DFT results

FeNb2S6 (C2/m), sheet, 2 layers by r²SCAN+rVV10 → net magnetic moment μ 0.28 μB per atom
CoNi3 (I4/mmm, No. 139) by HISS (remark: doubtful: the run may have ended in a false, metastable or unconverged electronic or spin state) → net magnetic moment μ 1.07 μB per atom [experiment: CoNi3 (alloy, Fm-3m): saturation moment per atom = 0.9625 μB (magnetic induction)]
CoPdNi4 (P4mm) by r²SCAN+rVV10 → net magnetic moment μ 0.86 μB per atom
Rh4CoGa5 (P4/mmm, No. 123) by PBEsol → net magnetic moment μ 0.04 μB per atom
Mg2NiBr6 (C2/m, No. 12), ultrathin sheet, 2-layer slab by LDA → net magnetic moment μ 0.22 μB per atom
CrPt5 (P4/mmm, No. 123) by MS1 (remark: doubtful: the cells may differ in a second way, such as a distortion that only some of them made, so their differences needn't come from the stated change) → net magnetic moment μ 0.20 μB per atom
Co4Pt5Ni (P4/mmm, No. 123) by PBEsol → net magnetic moment μ 1.00 μB per atom
BaCo6As4 (101) (I4/mmm, No. 139), d_slab = 11.2 Å by PBEsol → net magnetic moment μ 0.12 μB per atom
FeBi2 (101) (I4/mcm, No. 140), d_slab = 4.4 Å by HSE12 → net magnetic moment μ 1.06 μB per atom
V2Cr2GaSe8 (110) (Imm2, No. 44), d_slab = 10.1 Å by r²SCAN+rVV10 → net magnetic moment μ 0.69 μB per atom
CoPt2Ni4 (11-20) (R3m, No. 160), d_slab = 6.5 Å by r²SCAN+rVV10 → net magnetic moment μ 0.90 μB per atom
Ta6CrGa (Pm-3, No. 200) by PBEsol → net magnetic moment μ 0.09 μB per atom
BaSr2FeO5, (010) film, about 12 Å thick (on the ordered crystal's own axes) by HSE12 → net magnetic moment μ 0.44 μB per atom
TmNi2P2 (I4/mmm, No. 139) by PBEsol+U → net magnetic moment μ 0.21 μB per atom
ilmenite FeTiO3 (R-3) by r²SCAN → net magnetic moment μ 0.80 μB per atom
CoNi2, (0001) slab, ~12 Å thick ({111} of the parent cubic lattice), outermost Ni replaced by Pt by MVS → net magnetic moment μ 0.94 μB per atom